Computed values

Hg4SSeTe2 (Amm2) was studied in Stillinger-Weber (force field), where its compression modulus equals 49 GPa.

When unstrained MgTe (P63mc) is measured, the volume is 32.42 Å³/atom (diffraction). Within PBEsol, wurtzite MgTe (P63mc) (under biaxial strain of +1.5% in the (0001) plane) is found to have a volume of 33.9 Å^3/atom.

Within PBEsol, CaGeO3 perovskite (Pnma) (+1% uniaxial deformation along [001], cell otherwise fixed) is found to have a strain-induced change in total energy of 1.013 meV/atom and a longitudinal stress in uniaxial tension (+) or compression (−) of 3.104 GPa.

Within MACE-MPA-0 (machine-learned potential), GaNi2Pd (P4/mmm) is found to have a compression modulus of 164 GPa.

FeNbP (F-43m) (same cell size and shape as NbFeAs) was studied in revTPSS, where its highest spin magnetic moment among all atomic sites equals 0.000 Bohr magnetons.

AlPTeSe3 (P1) was studied in r2SCAN, where its volume equals 28.8 Å^3/atom.

Within PET-MAD-S 1.6 (machine-learned potential), AlNaTe2 (I4/mcm) is found to have a heat of formation of -0.85 eV/atom.

Ga5P2As2Sb (I-4m2) was studied in r2SCAN, where its volume equals 22.8 Å^3/atom.

GaInSc2N4 (P3m1) (under uniaxial strain of +0.8% in the [0001] direction) was studied in r2SCAN, where its volume equals 14.0 Å^3/atom.

AlAu3Pd4 (I4/mmm) was studied in PBEsol, where its density of states N(E) averaged over approximately EF ± 0.2 eV equals 0.207 states/eV per atom, its isotropic shear modulus μ (Hill approximation) equals 49.89 GPa, its E_VRH equals 137.4 GPa, its elastic constant C11 equals 238.4 GPa, its elastic constant C12 equals 135.1 GPa and its elastic constant C13 equals 178.2 GPa.

Measurements on Co2LaP2 (I4/mmm) at ambient pressure find a band gap of 0 eV (a metal, no gap). ThCr2Si2-type Co2LaP2 (under 4 GPa pressure) was studied in r2SCAN, where its calculated band-gap energy equals 0.00 eV.

Within PBEsol, LiY2Mg (P4mm) is found to have a resistivity ρ at 300 K of 97.6 μΩ cm.

Within r2SCAN, Al2STe2 (Imm2) is found to have a static εr of 8.5.

Within vdW-DF-cx, SnHf2S4Se2 (P-3m1) is found to have a calculated direct band gap of 0.820 eV.

Within PBEsol, PdNiVTi5 (Pmm2) (under biaxial strain of +3% in the (100) plane) (remark: without LO-TO splitting) is found to have a maximum zone-center phonon frequency (no LO-TO splitting) of 317 cm^-1.

Ba3Al2MoO9 (P-3m1) was studied in PET-MAD-S 1.6+D3(BJ) (machine-learned potential), where its isotropic shear modulus μ (Hill approximation) equals 73.37 GPa, its E_VRH equals 189.5 GPa, its elastic constant C11 equals 310.9 GPa, its elastic constant C12 equals 95.22 GPa, its elastic constant C13 equals 52.14 GPa and its elastic constant C33 equals 340.9 GPa.

Within optB88-vdW, CoTa2 (I4/mcm) (under biaxial strain of -1% in the (110) plane) (remark: doubtful: the average over energy may be far from the value at the Fermi level itself, and can even change the other way) is found to have a density of states N(E) averaged over approximately EF ± 0.2 eV of 0.826 states/eV per atom.

CrYF6 (R-3) was studied in PBE0 (remark: without LO-TO splitting), where its maximum zone-center phonon frequency (no LO-TO splitting) equals 650 cm^-1.

Within r2SCAN, Zn5Al2S8 (I-4m2) is found to have an electron band mass of 0.24 m₀.

Within TASK, ZnMg3Si2O8 (Cm) (under uniaxial strain of +2% in the [001] direction) is found to have a calculated band-gap energy of 5.60 eV.

Within HSE06, TaAlPbSrO6 (F-43m) is found to have a heat of formation of -2.74 eV/atom.

As measured, ThO2 (Fm-3m) has a refractive index of 2.2 (thorianite, at 589 nm). cubic ThO2 was studied in HSE06+BSE (remark: doubtful), where its binding energy Eb of the lowest-energy direct exciton equals 0.527 eV and its refractive index at 589 nm including excitonic effects equals 2.184.

AgNiY2 (Amm2) ([001]–[100] shear strain: +6.75%) was studied in HSE06, where its calculated band-gap energy equals 0.00 eV.

Within rSCAN, Sn2TiS3Se3 (P3m1) is found to have a calculated direct band gap of 0.556 eV.

MnCuZn6 (P4/mmm) was studied in HSE06, where its volume equals 14.4 Å^3/atom.

Within HSE06, RhLa2Ge (Amm2) (remark: without LO-TO splitting) is found to have a maximum zone-center phonon frequency (no LO-TO splitting) of 174 cm^-1.

Within PBEsol, InNa3I2Cl4 (P-1) is found to have an orientationally averaged electronic relative permittivity εr,∞ of 3.346 and a n_avg (long-wavelength limit, mean over directions) of 1.829.

In experiments on unstrained In2Pt (Fm-3m), the volume is 21.37 Å³/atom (diffraction). Within PET-OMAD-S (machine-learned potential), fluorite-type In2Pt (under biaxial strain of -2.4% in the (111) plane) is found to have a volume of 21.2 Å^3/atom.

Within PET-OMAD-S (machine-learned potential), ScAu5 (P4/mmm) (remark: without LO-TO splitting) is found to have a maximum zone-center phonon frequency (no LO-TO splitting) of 233 cm^-1.

Within r2SCAN, ScO2 (P-1) (+3% uniaxial deformation along [001], cell otherwise fixed) is found to have an average nearest-neighbor distance ⟨dNN⟩ of 1.918 Å, a shortest Sc–neighbor distance in the first coordination shell of 2.045 Å and a maximum first-shell bond length around scandium of 2.325 Å.

InBPSb (R3m) was studied in PBEsol (remark: without LO-TO splitting), where its maximum zone-center phonon frequency (no LO-TO splitting) equals 742 cm^-1.

PdNiTe4 (P2/m) was studied in rSCAN (remark: doubtful: it includes the strain energy of another functional's geometry), where its heat of formation equals -0.27 eV/atom.